DFT results

Q: What does HSE06+D3 give for alpha-N (Pa-3)?
A: The calculated smallest valence-to-conduction band gap at the same k-point is 9.608 eV.
Experimentally, N2 (Pa-3) has an optical gap of 8.5 eV (film, 6 K, VUV absorption).

Q: What does HSEsol give for ordered InP<sub>0.5</sub>As<sub>0.5</sub> (P3m1) (-1.2% biaxial strain in the (0001) plane)?
A: The calculated smallest valence-to-conduction band gap at the same k-point is 0.739 eV.

Task: estimate the vdW-DF-C09 result for PS (C2/c).
Answer: calculated smallest valence-to-conduction band gap at the same k-point 1.452 eV

Task: estimate the DSH result for Cs<sub>3</sub>AuBr<sub>2</sub> (I4/mmm).
Answer: calculated smallest valence-to-conduction band gap at the same k-point 4.523 eV

Task: estimate the mBEEF result for ordered In<sub>0.75</sub>Ga<sub>0.25</sub>Te (Cmcm).
Answer: calculated smallest valence-to-conduction band gap at the same k-point 0.282 eV

Task: estimate the PBE0 result for ordered InP<sub>0.6</sub>As<sub>0.4</sub> (I-4m2).
Answer: calculated smallest valence-to-conduction band gap at the same k-point 1.358 eV
Experiment gives InP0.6As0.4 (alloy, F-43m) a band gap of 0.93 eV (film, 4 K, photoluminescence).

Q: What does PBEsol give for SnGe<sub>5</sub>S<sub>2</sub>Te<sub>4</sub> (Cm) (+1% uniaxial strain along [100])?
A: The calculated smallest valence-to-conduction band gap at the same k-point is 0.323 eV.

Task: estimate the HSE06 result for ordered Cd<sub>0.5</sub>Zn<sub>0.5</sub>O (I-42d).
Answer: calculated smallest valence-to-conduction band gap at the same k-point 1.476 eV

Task: estimate the RS-DDH result for silver nitrate (R-3c).
Answer: calculated smallest valence-to-conduction band gap at the same k-point 3.751 eV

Q: What does HISS+SOC give for tantalum pentoxide (Cmmm) (+2.4% shear strain between [100] and [010])?
A: The calculated smallest valence-to-conduction band gap at the same k-point is 5.026 eV.
In the lab, unstrained Ta2O5 (Amm2) shows a band gap of 4.0 eV (powder, diffuse reflectance).

Q: What does HSE06 give for Mg<sub>2</sub>ZnO<sub>3</sub> (C2/c)?
A: The calculated smallest valence-to-conduction band gap at the same k-point is 4.869 eV.

Task: estimate the evGW0@r2SCAN result for 2H-WTe2 (P63/mmc).
Answer: calculated smallest valence-to-conduction band gap at the same k-point 1.386 eV

Q: What does DD-r2SCANH give for corundum-type indium sulfide?
A: The calculated smallest valence-to-conduction band gap at the same k-point is 2.019 eV.
Experiment gives In2S3 (β, I41/amd) a smallest direct gap of 2.03 eV (300 K, optical).

Task: estimate the HISS result for Ga<sub>4</sub>AlPSb<sub>4</sub> (R3m) (remark: doubtful).
Answer: calculated smallest valence-to-conduction band gap at the same k-point 0.231 eV

Q: What does GW (G0W0 from r2SCAN) give for Al<sub>6</sub>Ge<sub>5</sub> (R-3c)?
A: The calculated smallest valence-to-conduction band gap at the same k-point is 1.065 eV.

Q: What does evGW@r2SCAN give for PbMoSe<sub>4</sub> (I4<sub>1</sub>/a)?
A: The calculated smallest valence-to-conduction band gap at the same k-point is 1.012 eV.

Task: estimate the revTPSS result for FeSeS (Pmn21).
Answer: calculated smallest valence-to-conduction band gap at the same k-point 1.143 eV

Q: What does DSH give for Cs<sub>2</sub>TiF<sub>4</sub>Cl<sub>2</sub> (C2/m) (+1.6% biaxial strain in the (001) plane, other dimensions held)?
A: The calculated smallest valence-to-conduction band gap at the same k-point is 8.237 eV.

Task: estimate the PBEsol result for In<sub>3</sub>GaAsP<sub>3</sub> (R3m) (remark: doubtful: the gap is so narrow that the bands may be crossed or inverted).
Answer: calculated smallest valence-to-conduction band gap at the same k-point 0.075 eV

Task: estimate the HSE06 result for zinc metastannate (C2/m).
Answer: calculated smallest valence-to-conduction band gap at the same k-point 3.374 eV
In experiments on ZnSnO3 (R-3), the optical gap is 3.7 eV (at an unstated temperature, by optical absorption).

Q: What does PBE0 give for AuAgCl<sub>6</sub> (P312) (+2.25% shear strain between [0001] and [1-100])?
A: The calculated smallest valence-to-conduction band gap at the same k-point is 1.579 eV.

Q: What does HSE06 give for MgCu<sub>2</sub>HfTe<sub>4</sub> (I-42m)?
A: The calculated smallest valence-to-conduction band gap at the same k-point is 1.903 eV.

Task: estimate the HISS+SOC result for AgZnInSe<sub>3</sub> (Cm) (on the lattice of AgCdInSe3).
Answer: calculated smallest valence-to-conduction band gap at the same k-point 1.145 eV

Q: What does r2SCAN+D4 give for Be<sub>2</sub>Zn<sub>3</sub>S<sub>4</sub>Se (I-4m2)?
A: The calculated smallest valence-to-conduction band gap at the same k-point is 3.350 eV.

Task: estimate the HSE06 result for cubic zirconium(IV) nitride (-2% biaxial strain in the (001) plane).
Answer: calculated smallest valence-to-conduction band gap at the same k-point 1.472 eV, E<sub>strain</sub> 13.02 meV/atom and average in-plane stress (tensile positive) -10.24 GPa
In the lab, unstrained Zr3N4 (cubic Th3P4 type, I-43d) shows a band gap of 1.6 eV (direct; spectroscopy combined with theory, soft X-ray spectroscopy).

Q: What does r2SCAN give for antiperovskite Mg<sub>3</sub>NSb (at 6 GPa)?
A: The calculated smallest valence-to-conduction band gap at the same k-point is 1.268 eV.
Experimentally, Mg3NSb (Pm-3m) has a smallest direct gap of 1.3 eV (film, 295 K, optical absorption onset).

Task: estimate the MN15 result for HgCd4SeTe4 (R3m) (+1.5% biaxial strain in the (0001) plane).
Answer: calculated smallest valence-to-conduction band gap at the same k-point 1.486 eV

Q: What does HSE06 give for HgZn4Te5 (R3m) (+3% uniaxial strain along [1-100])?
A: The calculated smallest valence-to-conduction band gap at the same k-point is 1.157 eV, the E<sub>strain</sub> is 4.873 meV/atom and the axial stress under uniaxial loading (tensile positive) is 1.737 GPa.

Task: estimate the r2SCAN0 result for Cd<sub>2</sub>Si<sub>2</sub>PSbAs<sub>2</sub> (C2) (+2% uniaxial strain along [010], other dimensions held).
Answer: calculated smallest valence-to-conduction band gap at the same k-point 2.057 eV, E<sub>strain</sub> 3.282 meV/atom and axial stress under uniaxial loading (tensile positive) 2.143 GPa

Task: estimate the HSE06 result for CsPbSb (P6<sub>3</sub>mc).
Answer: calculated smallest valence-to-conduction band gap at the same k-point 0.846 eV

Task: estimate the HSE06 result for BeZnSe<sub>2</sub> (P-4m2).
Answer: calculated smallest valence-to-conduction band gap at the same k-point 3.521 eV

Task: estimate the HSE06 result for cadmium sulfide (P4<sub>2</sub>/mnm).
Answer: calculated smallest valence-to-conduction band gap at the same k-point 2.322 eV
In experiments on CdS (wurtzite, P63mc), the band gap is 2.42 eV (at Γ).